Calculated properties

Experiment gives Ba2ThS6 (P42/nmc) a band gap of 2.46 eV (optical measurement). HSE06 hybrid DFT gives Ba2ThS6 [P42/nmc] a calculated least direct gap of 2.33 eV.